Calculated properties

Crystal	Symmetry	Functional	c<sub>33</sub> [GPa]	c<sub>44</sub> [GPa]	c<sub>66</sub> [GPa]	experiment
cubic zinc telluride	-	BEEF-vdW	57.9	27.7	27.7	C44 31.2 GPa (300 K)
W	Im-3m	PBEsol	554	151	151	C44 160.7 GPa (single crystal, 300 K, adiabatic)
spinel zinc gallate	-	PBE0	273	121	121	-
rhombohedral BiFeO3	R3c	vdW-DF3-opt2	144	36.4	44.5	C44 40 GPa (by acoustic pump-probe spectroscopy, on a single crystal)